Calculated properties

## monoclinic MgSiO3 (100) surface (C2/m, #12), 5.2 Å thick film
GGA-PBEsol results
E_vac − E_VBM: 6.38 eV

## monoclinic ZrMoSe4 (Cm, #8), two-dimensional structure, thickness 1 layer
GGA-PBE results
calculated energy band gap: 0.00 eV

## monoclinic InGaP2 (Cm, #8), neutral P_i defect, supercell of 36 atoms
GGA-PBE results
remark: doubtful: the moment doesn't fit the electron count, so bands are partly filled on this k-mesh
net spin magnetization integrated over the cell: 0.749 μ_B
largest local spin magnetic moment μ_spin: 0.121 μ_B

## zinc-blende ZnTe (110) surface, 10.7 Å thick film
HSE results
calculated direct gap Eg,dir: 2.615 eV
measured: bulk ZnTe (F-43m): band gap = 2.2 eV (approximate)

## monoclinic BaPCl (Cc, #9), S_Cl defect, with 12.5% sulfur and -3% equibiaxial strain parallel to (001) in the ordered crystal's frame
HSE06@PBE results
calculated width of the largest electronic gap close to EF: 0.769 eV
calculated HOMO-LUMO gap: 0.769 eV
largest local spin magnetic moment μ_spin: 0.104 μ_B

## trigonal Cu2InAlO4 (10-10) surface (P-3m1, #164), 8.0 Å thick film
r²SCAN+D3(BJ)-ATM results
E_vac − E_VBM: 4.82 eV

## SiGe (Pnma), Sb substituting for Ge, 1 in 16
PET-OMat-S (machine-learned potential) results
energy of substitution: 0.68 eV

## Ni2Cu3 (C2/m), (100) surface, 10.8 Å film
r²SCAN+rVV10 results
work function: 4.90 eV

## AgAu (P4/mmm)
RPBE results
mean atomic volume: 18.5 A^3/atom

## orthorhombic InSb (010) surface (Pmmn, #59), 15.2 Å thick film
optB86b-vdW results
remark: doubtful: it includes the strain energy of another functional's geometry
specific surface energy: 0.46 J/m^2

## corundum-type Rh2O3, neutral v_O defect, supercell of 40 atoms
r²SCAN results
average displacement of first-nearest-neighbor atoms away from the defect site: -0.078 Å
largest displacement of a host atom: 0.109 Å

## TaMoN2 (P-3m1), (10-10) surface, 5.0 Å film
GGA-PBEsol results
average distance from each atom to its closest neighbor: 2.106 Å
extent of the slab's atomic coordinates along the surface normal: 3.754 Å
separation of the closest pair of atoms: 2.093 Å

## TiSiO4 (Cmmm), Nb substituting for Ti, 1 in 4
PBE0 results
remark: doubtful
net spin magnetization integrated over the cell: 0.000 μ_B
largest local spin magnetic moment μ_spin: 0.000 μ_B

## hexagonal Na6GeSe (P-6m2, #187), neutral v_Na defect (3-fold site), supercell of 24 atoms
GGA-PBE results
density of states N(E) averaged over approximately EF ± 0.4 eV: 0.217 states/eV per atom

## monoclinic In4Se3S (C2/m, #12), two-dimensional structure, layer count 2
PBE+D3(BJ) results
cleaving energy: 0.30 J/m^2

## 4H-Ge, neutral v_Ge defect (site 2 of 2), -3% biaxial strain in the (0001) plane, 32-atom supercell
GGA-PBE results
average displacement of first-nearest-neighbor atoms away from the defect site: -0.436 Å
largest displacement of a host atom: 0.457 Å

## monoclinic InGa2Al2AsSb4 (C2, #5)
PET-OMAD-S (machine-learned potential) results
mean atomic volume: 28.6 A^3/atom

## tetragonal SrSnP (001) surface (P4/nmm, #129), 8.9 Å thick film
GGA-PBEsol results
calculated energy band gap: 0.00 eV
measured: bulk SrSnP (P4/nmm): band gap = 0 eV (a metal, no gap)

## TiGa3, (100)-oriented film, roughly 8 Å in thickness, outermost Ga sites occupied by Si
GGA-PBE results
density of states N(E) averaged over approximately EF ± 0.2 eV: 0.451 states/eV per atom

## CuPt-ordered Ga2PAs (R3m), (11-20) surface, 6.0 Å film
HSE06@PBE results
calculated energy band gap: 1.00 eV
measured: bulk GaP0.5As0.5 (alloy, F-43m): band gap = 2.05 eV

## rhombohedral GeBiSbTe4 (R3m, #160)
r²SCAN+rVV10 results
calculated width of the largest electronic gap close to EF: 0.356 eV
calculated HOMO-LUMO gap: 0.356 eV
measured: GeBiSbTe4 (trigonal, R-3m): band gap = 0.2 eV

## cubic LiNiCdIn (F-43m, #216)
GGA-PBE results
density of states N(E) averaged over approximately EF ± 0.2 eV: 0.383 states/eV per atom
average vF: 8.687 10⁵ m/s

## rhombohedral AgBiAsCl (R3m, #160), two-dimensional structure, layer count 2
PBE+D3(BJ) results
average distance from each atom to its closest neighbor: 2.705 Å
separation of the outermost nuclei along the surface normal: 12.08 Å
mean interlayer d-spacing: 7.427 Å

## monoclinic AgPS3 (010) surface (C2/m, #12), 10.1 Å thick film
GGA-PBEsol results
average distance from each atom to its closest neighbor: 2.120 Å
extent of the slab's atomic coordinates along the surface normal: 10.10 Å
separation of the closest pair of atoms: 1.967 Å